compound  space group  system  method  result  measured
ScGeSbTe4  #67  ε_biax = +1.6% in the (001) plane  PBE  lattice constant a 8.598 Å; lattice constant b 12.02 Å; lattice constant c 8.493 Å; density 5.673 g/cm³; mean distance to the nearest neighbour 2.993 Å; shortest distance from Sc to its first shell of neighbours 2.984 Å  -
WVSi2  Pmm2  +2.4% biaxial strain in the (010) plane  PBE  lattice constant a 3.116 Å; lattice constant b 3.641 Å; lattice constant c 5.082 Å; density 8.378 g/cm³; mean distance to the nearest neighbour 2.504 Å; shortest distance from V to its first shell of neighbours 2.482 Å  -
Ba2NiB2O6  C2/m  -  PBE+U  lattice constant a 9.421 Å; lattice constant b 5.304 Å; lattice constant c 6.352 Å; β of the conventional cell 117.8 °  -
Co2NiGe2Si  #156  -  PBEsol  lattice constant a 3.997 Å; lattice constant c 5.020 Å; density 8.364 g/cm³; mean distance to the nearest neighbour 2.429 Å  -
LiF (lithium fluoride)  -  -  r2SCAN  lattice constant a 3.979 Å; density 2.735 g/cm³; mean distance to the nearest neighbour 1.989 Å; shortest distance from F to its first shell of neighbours 1.989 Å; longest distance from F to its first shell of neighbours 1.989 Å  a = 4.03 Å (300 K), density = 2.64 g/cm³ (cubic, 298 K)
Sn3Se4S2  -  atomically thin sheet, uniaxial strain ε_yy = +2%, y in-plane and ⊥ shortest lattice vector  r2SCAN  lattice constant a 6.513 Å; lattice constant b 11.57 Å; mean distance to the nearest neighbour 2.637 Å; height between the outermost atoms 3.160 Å; shortest distance from S to its first shell of neighbours 2.590 Å; longest distance from S to its first shell of neighbours 2.601 Å  -
Si2CGe  #8  ε_biax = +1.2% in the (010) plane  PBEsol  lattice constant a 18.76 Å; lattice constant b 3.335 Å; lattice constant c 6.067 Å; density 3.901 g/cm³; mean distance to the nearest neighbour 2.052 Å; shortest distance from C to its first shell of neighbours 1.892 Å  -
ZrTi3O8  C222  -1.2% biaxial strain in the (100) plane  PBEsol  lattice constant a 5.480 Å; lattice constant b 9.775 Å; lattice constant c 5.349 Å; density 4.205 g/cm³; mean distance to the nearest neighbour 1.937 Å; shortest distance from O to its first shell of neighbours 1.906 Å  -
TaWMoP3 (tantalum tungsten molybdenum phosphide)  #8  ε_biax = -2% in the (100) plane  PBE  lattice constant a 8.692 Å; lattice constant b 3.202 Å; lattice constant c 6.403 Å; density 10.49 g/cm³; mean distance to the nearest neighbour 2.441 Å; shortest distance from P to its first shell of neighbours 2.422 Å  -
Sn4C3Ge  #156  -  rev-vdW-DF2  lattice constant a 3.712 Å; lattice constant c 12.75 Å; density 6.370 g/cm³; mean distance to the nearest neighbour 2.260 Å; shortest distance from C to its first shell of neighbours 2.207 Å; longest distance from C to its first shell of neighbours 2.250 Å  -
Ba2WTeO8  I-4  -  r2SCAN  lattice constant a 5.676 Å; lattice constant c 12.60 Å; density 5.840 g/cm³; mean distance to the nearest neighbour 1.965 Å  -
cubic LaGaO3  -  -  PBEsol  lattice constant a 3.866 Å; density 7.374 g/cm³; mean distance to the nearest neighbour 2.093 Å; shortest distance from Ga to another atom 1.933 Å  LaGaO3 (perovskite, Pnma): density = 7.208 g/cm³ (from unit-cell volume)
RuCoNi2Si8 (ruthenium cobalt nickel silicide)  #10  at a pressure of 7.5 GPa  PBE  lattice constant a 6.655 Å; lattice constant b 3.771 Å; lattice constant c 6.663 Å; density 5.317 g/cm³; mean distance to the nearest neighbour 2.304 Å; shortest distance from Co to its first shell of neighbours 2.265 Å  -
Co2AgPd intermetallic  #10  +0.5% axial strain in the [001] direction  PBEsol  lattice constant a 4.579 Å; lattice constant b 2.650 Å; lattice constant c 4.627 Å; density 10.44 g/cm³; mean distance to the nearest neighbour 2.645 Å; shortest distance from Ag to its first shell of neighbours 2.645 Å  -
Na2ZrWS4 (sodium zirconium tungsten sulfide)  #187  ε_biax = +1.5% in the (11-20) plane  PBE  lattice constant a 3.550 Å; lattice constant c 14.35 Å; density 4.835 g/cm³; mean distance to the nearest neighbour 2.600 Å; shortest distance from Zr to its first shell of neighbours 2.605 Å; longest distance from Zr to its first shell of neighbours 2.623 Å  -
AgAuSSe  R3m  -  r2SCAN  lattice constant a 4.045 Å; lattice constant c 20.22 Å; density 7.231 g/cm³; mean distance to the nearest neighbour 2.429 Å  -
NaLiLu2O4 (sodium lithium lutetium oxide)  #119  -  PBEsol  lattice constant a 4.399 Å; lattice constant c 9.878 Å; density 7.710 g/cm³; mean distance to the nearest neighbour 2.208 Å  -
NdMnGa4 intermetallic  #63  -  PBE  lattice constant a 4.252 Å; lattice constant b 16.36 Å; lattice constant c 6.486 Å  -
ZrNb2N3 (zirconium niobium nitride)  #71  ε_biax = +1.2% in the (100) plane  PBE  lattice constant a 3.119 Å; lattice constant b 4.524 Å; lattice constant c 9.718 Å; density 7.729 g/cm³; mean distance to the nearest neighbour 2.218 Å; shortest distance from N to its first shell of neighbours 2.205 Å  -
Ti2TaMoSi4  Pmm2  -1.5% biaxial strain in the (001) plane  PBE  lattice constant a 2.986 Å; lattice constant b 8.012 Å; lattice constant c 4.999 Å; density 6.733 g/cm³; mean distance to the nearest neighbour 2.597 Å; shortest distance from Ta to its first shell of neighbours 2.654 Å  -
ordered Sn0.2Si0.8C  #156  ε_biax = -0.8% in the (0001) plane  PBEsol  lattice constant a 3.149 Å; lattice constant c 13.09 Å; density 4.301 g/cm³; mean distance to the nearest neighbour 1.897 Å; shortest distance from Sn to its first shell of neighbours 2.046 Å; longest distance from Sn to its first shell of neighbours 2.187 Å  -
TiSi3O8  #12  ε_biax = +2.25% in the (010) plane  PBE  lattice constant a 8.834 Å; lattice constant b 5.487 Å; lattice constant c 4.441 Å; density 4.013 g/cm³; mean distance to the nearest neighbour 1.794 Å; shortest distance from Ti to its first shell of neighbours 1.914 Å  -
Cu2InAlO4  C2/m  -1.6% uniaxial strain along [010]  LDA  lattice constant a 11.44 Å; lattice constant b 2.974 Å; lattice constant c 5.401 Å; density 6.078 g/cm³; mean distance to the nearest neighbour 1.868 Å; shortest distance from O to its first shell of neighbours 1.819 Å  -
Ta  Im-3m  -  PBEsol  lattice constant a 3.283 Å; density 16.98 g/cm³; mean distance to the nearest neighbour 2.843 Å  a = 3.3 Å (bcc, bulk), density = 16.4 g/cm³ (near STP)
Ni2In3  P-3m1  at 6 GPa  PBEsol  lattice constant a 4.283 Å; lattice constant c 5.199 Å; density 9.284 g/cm³; mean distance to the nearest neighbour 2.581 Å; shortest distance from Ni to its first shell of neighbours 2.581 Å; longest distance from Ni to its first shell of neighbours 2.881 Å  Ni2In3 (P-3m1) at ambient pressure: a = 4.387, c = 5.295 Å (diffraction)
Sn2SSe  Pmm2  -0.5% uniaxial strain along [010]  PBEsol  lattice constant a 4.136 Å; lattice constant b 5.826 Å; lattice constant c 4.174 Å; density 5.753 g/cm³; mean distance to the nearest neighbour 2.852 Å; shortest distance from S to its first shell of neighbours 2.795 Å  -
Nb2Fe21C6 (niobium iron carbide)  #225  -  PBE  lattice constant a 10.54 Å  -
Rb2GeS3  #12  ε_biax = -0.5% in the (100) plane  PBE  lattice constant a 13.76 Å; lattice constant b 6.967 Å; lattice constant c 9.832 Å; density 2.936 g/cm³; mean distance to the nearest neighbour 2.605 Å; shortest distance from S to its first shell of neighbours 2.187 Å  -
HfTi2SiO8  #10  -  PBEsol  lattice constant a 4.517 Å; lattice constant b 2.962 Å; lattice constant c 9.154 Å; density 5.834 g/cm³; mean distance to the nearest neighbour 1.893 Å; β of the conventional cell 90.75 °  -
MgScSe2I  #119  -  PBEsol  lattice constant a 4.261 Å; lattice constant c 15.94 Å; density 4.066 g/cm³; mean distance to the nearest neighbour 2.650 Å  -
MgZn2O3 (magnesium zinc oxide)  #36  -  LDA  lattice constant a 9.610 Å; lattice constant b 5.549 Å; lattice constant c 5.130 Å; density 4.930 g/cm³; mean distance to the nearest neighbour 1.946 Å; shortest distance from O to its first shell of neighbours 1.944 Å  -
LaNi3 intermetallic  #166  -1% axial strain in the [1-100] direction  PBEsol  lattice constant a 4.935 Å; lattice constant c 24.70 Å; density 8.969 g/cm³; mean distance to the nearest neighbour 2.549 Å; shortest distance from Ni to its first shell of neighbours 2.431 Å; longest distance from Ni to its first shell of neighbours 2.560 Å  unstrained LaNi3 (R-3m): a = 5.084, c = 25.106 Å